DFT results

[r2SCAN+rVV10] As5 La1 Si3 (space group Pnma, orthorhombic): calculated bandgap energy = 0.1 eV
[r2SCAN+rVV10] Sc2 Se1 Te2 (space group Fdd2, orthorhombic): volume per atom = 28 A^3/atom
[the RPA on the bulk modulus (on r2SCAN's orbitals)] B4 Ti1 V1 (space group P6/mmm, hexagonal): bulk modulus in the random-phase approximation = 266 GPa
[DFT (r2SCAN)] O4 Ru1 Tc1 (space group P2₁, monoclinic): net spin moment = 0.0 μB/atom
[DFT (r2SCAN)] Cu2 O6 W1 (space group Pbcn, orthorhombic): D_calc = 7.47 g/cm3, E_compound − E_competing phases = 118 meV atom⁻¹, cohesion energy = 4.90 eV atom⁻¹
[DFT (r2SCAN)] Ba3 P4 Ru2 (space group C2/c, monoclinic): volume per atom = 26 A^3/atom
[DFT (r2SCAN)] BaLaSbO5 (space group P21/c), no spin: calculated bandgap energy = 1.8 eV
[hybrid DFT (HSE06)] Hf2NbO6 (space group P21/c): calculated minimum direct band gap = 1.32 eV, D_calc = 8.88 g/cm3
[DFT (r2SCAN)] columbite TiO₂, non-spin-polarized: volume per atom = 10 A^3/atom [experimental value: TiO2 (P42/mnm): volume = 10.38 Å³/atom (diffraction)]
[diffusion Monte Carlo on cohesion (with LDA's fixed nodes, against r2SCAN+rVV10)] P2 S6 Zr1 (space group C2/m, monoclinic): ΔE_coh (DMC − DFT) = -0.20 eV atom⁻¹
[DFT (r2SCAN)] Ba4 Co1 Fe1 N4 (space group P4/mmm, tetragonal): formation enthalpy = -0.5 eV atom⁻¹
[DFT (r2SCAN)] Li3Sc5Ga3H5 (space group Imm2): net spin moment = 0.0 μB/atom
[r2SCAN+rVV10] In2SbTe2 (space group Cm): net spin moment = 0.0 μB/atom
[DFT (r2SCAN)] Ba1 Cu1 F7 La1 (space group P1̄, triclinic) (remark: the magnetic order is undecided): site magnetic moment (max.) = 0.77 μB, saturation magnetic polarisation Js = 0.00 T, lowest energy among non-FM spin configurations, referenced to FM = -0.3 meV per magnetic atom
[a learned potential, on a structure that the potential relaxed and DFT didn't] Ir5 Si1 Ta2 (space group I4/mcm, tetragonal): mean atomic volume of the structure optimised with a machine-learned potential and not with DFT = 15.15 A^3/atom, E_f (MLIP energy and geometry, not DFT-relaxed) = -0.240 eV atom⁻¹, ML-potential decomposition energy (negative if stable, structure relaxed by the potential and not by DFT) = 493 meV atom⁻¹
[r2SCAN+rVV10] Mn3 P4 Ru1 Ti1 (space group C2/m, monoclinic): volume per atom = 14 A^3/atom
[r2SCAN+rVV10] Hf1 O5 W1 (space group P2₁/c, monoclinic): formation enthalpy = -3.0 eV atom⁻¹
[DFT (r2SCAN)] Sr2Ru2O7 (space group Fd-3m): shear modulus = 87 GPa, E = 221 GPa
[r2SCAN+DMFT at 600 K, paramagnetic] Ca1 Co2 N2 Y1 (space group P4̄m2, tetragonal), double counting: following, bands: r2scan, kelvin: 600: DMFT spectral gap in the paramagnetic state = 0.0 eV, largest dynamically screened local magnetic moment along a single axis in the paramagnetic phase (DMFT) = 0.70 μB, largest equal-time local moment ⟨m_z²⟩^(1/2) from dynamical mean-field theory (DMFT) = 1.54 μB
[DFT (r2SCAN)] (110) CsCl-type CoAl surface: work function Φ = 5.0 eV
[DFT (r2SCAN)] C1 Nb1 (space group P6₃/mmc, hexagonal), non-spin-polarized: shear modulus = 193 GPa, E = 479 GPa [experimental value: C1 Nb1 (Fm-3m): shear modulus = 167 GPa (average shear modulus), Young's modulus = 580 GPa]
[hybrid DFT (HSE06)] Au2 Cu1 O4 (space group Fddd, orthorhombic): calculated minimum direct band gap = 2.64 eV
[r2SCAN+rVV10] Cu2 F2 O1 (space group C2/c, monoclinic): calculated bandgap energy = 1.2 eV
[DFT (r2SCAN)] As1 Mn2 O5 (space group C2/c, monoclinic): site magnetic moment (max.) = 4.12 μB, saturation magnetic polarisation Js = 0.00 T, lowest energy among non-FM spin configurations, referenced to FM = -39 meV per magnetic atom
[r2SCAN+rVV10] Co3MnSe4 (space group P-42m): volume per atom = 20 A^3/atom
[DFT (r2SCAN)] Lu1 Mg1 O6 Sn1 Y1 (space group Pc, monoclinic): net spin moment = 0.0 μB/atom
[r2SCAN+rVV10] K2 Po4 Rb2 Zr1 (space group P2₁2₁2₁, orthorhombic): calculated minimum direct band gap = 2.13 eV
[DFT (r2SCAN)] Ba2 Cu1 Se3 (space group Pnma, orthorhombic): D_calc = 5.44 g/cm3, E_compound − E_competing phases = 44 meV atom⁻¹, cohesion energy = 4.22 eV atom⁻¹, DOS at EF = 0.69 per eV per atom
[hybrid DFT (HSE06)] O4 Sn1 Tc1 (space group I4₁md, tetragonal): site magnetic moment (max.) = 1.74 μB, saturation magnetic polarisation Js = 0.00 T, lowest energy among non-FM spin configurations, referenced to FM = -84 meV per magnetic atom
[r2SCAN+rVV10] P1 Pt1 S4 Sb1 (space group C2/m, monoclinic): formation enthalpy = -0.2 eV atom⁻¹
[DFT (r2SCAN)] Be1 F6 Mn1 (space group P2₁/c, monoclinic): average voltage vs. Li down to 1.5 V = 3.16 V, lithium storage capacity with a lower cutoff voltage of 1.5 V = 602 mAh/g, ΔV/V0 after Li uptake to a lower cutoff of 1.5 V = 22 %
[DFT (r2SCAN)] half-Heusler YNiSb: D_calc = 7.05 g/cm3, E_compound − E_competing phases = -57 meV atom⁻¹, cohesion energy = 4.76 eV atom⁻¹